According to SCAN, CuP2 [#14] has a ΔE_f of -0.16 eV atom⁻¹. Experiment gives it a formation enthalpy of -121 kJ/mol (298.15 K).

According to revPBE, antifluorite Na2S [#225] has a ΔE_f of -1.05 eV atom⁻¹. As measured, it has a formation enthalpy of -372 kJ/mol, or -1.29 eV/atom (cubic, 298 K).

At the DFT-HSE06 level, CsIO3 [#160] shows a ΔE_f of -0.90 eV atom⁻¹. Experiment gives CsIO3 (phase not stated) a formation enthalpy of -526.3 kJ/mol (298 K).

According to DFT-r2SCAN, LuAu2 [I4/mmm] has a ΔE_f of -0.91 eV atom⁻¹.

At the PBE+D3 level, La4Cu6MnS10 [P-1] (remark: D3 may have made this false) shows a ΔE_f of -1.25 eV atom⁻¹.

At the r2SCAN+D3 level, LiCaAlF6 (LiCAF) shows a ΔE_f of -3.89 eV atom⁻¹.

According to PBE0, Sr2SnSe5 [#18] has a ΔE_f of -1.32 eV atom⁻¹.

According to rev-vdW-DF2, MnV2O4 [#227] has a ΔE_f of -2.18 eV atom⁻¹.

According to r2SCAN+D4, YbVO4 [I41/amd] has a ΔE_f of -3.12 eV atom⁻¹.

At the LAK level, EuIrGe3 [I4mm] shows a ΔE_f of -0.54 eV atom⁻¹.

At the r2SCANh level, vacancy-ordered double perovskite Cs2TeI6 shows a ΔE_f of -0.96 eV atom⁻¹.

According to DFT-r2SCAN, Ba2BiInSe5 [#36] has a ΔE_f of -1.45 eV atom⁻¹.

At the HSE06+D3 level, Zn2MoO4(TeO3) [#4] (remark: D3 may have made this false) shows a ΔE_f of -1.55 eV atom⁻¹.

At the r2SCAN+rVV10 level, C15 LaRu2 [Fd-3m] shows a ΔE_f of -0.09 eV atom⁻¹.

According to r2SCANh, L12 Pd3Sn [Pm-3m] has a ΔE_f of -0.56 eV atom⁻¹.

At the DFT-r2SCAN level, tetragonal CsPb2Br5 [I4/mcm] shows a ΔE_f of -1.35 eV atom⁻¹.

According to r2SCAN0, orthorhombic LiGaSe2 has a ΔE_f of -1.14 eV atom⁻¹.

According to PBE0, tetragonal BiOI [P4/nmm] has a ΔE_f of -0.95 eV atom⁻¹.

At the DFT-r2SCAN level, zinc-blende InSb [F-43m] shows a ΔE_f of -0.25 eV atom⁻¹. In the lab, it shows a formation enthalpy of -30.5 kJ/mol (298.15 K).

At the HSE06+D3 level, Mg2GeSe4 [#62] shows a ΔE_f of -0.99 eV atom⁻¹.

At the SCAN level, AsI3 [#148] (remark: it relaxed far from the starting structure) shows a ΔE_f of -0.20 eV atom⁻¹. As measured, it has a formation enthalpy of -58.2 kJ/mol (298 K).

According to optB88-vdW, D022 VPt3 [I4/mmm] has a ΔE_f of -0.46 eV atom⁻¹. Measurements on VPt3 (I4/mmm) find a formation enthalpy of -110 kJ/mol (direct synthesis calorimetry at 1473 K).

According to HSE06, corrected for spin-orbit coupling, Cs2HgSn3Se8 [#19] has a ΔE_f of -0.70 eV atom⁻¹.

According to DFT-PBEsol, chalcopyrite AgAlSe2 has a ΔE_f of -0.57 eV atom⁻¹.

At the BEEF-vdW level, blue vitriol (CuSO4·5H2O) shows a ΔE_f of -0.97 eV atom⁻¹. In experiments on it, the formation enthalpy is -2279.7 kJ/mol for CuSO4(H2O)5 (chalcanthite, 298 K).

At the PBE0 level, pyrite-type OsSe2 shows a ΔE_f of -0.36 eV atom⁻¹. In the lab, it shows a formation enthalpy of -120.1 kJ/mol (298.15 K).

At the DFT-PBEsol level, Tl2Hg3Te4 [#15] shows a ΔE_f of -0.17 eV atom⁻¹.

At the r2SCANh level, CaZn2 [#74] shows a ΔE_f of -0.30 eV atom⁻¹. When CaZn2 (Imma) is measured, the formation enthalpy is -22.5 kcal/mol (298 K).

According to B3LYP, pyrite-type MnSe2 [Pa-3] has a ΔE_f of -0.69 eV atom⁻¹. Measurements on it find a formation enthalpy of -180.5 kJ/mol (298 K).

According to BEEF-vdW, BeAlSiO4(OH) [P21/c] has a ΔE_f of -2.55 eV atom⁻¹. Experiment gives it a formation enthalpy of -2533 kJ/mol (euclase, 298 K).

According to optB88-vdW, HgIn2S4 thiospinel has a ΔE_f of -0.51 eV atom⁻¹.

At the revPBE level, C15 ZrMo2 [Fd-3m] shows a ΔE_f of -0.14 eV atom⁻¹. When it is measured, the formation enthalpy is -17.4 kJ/mol (powder, high-temperature direct synthesis calorimetry).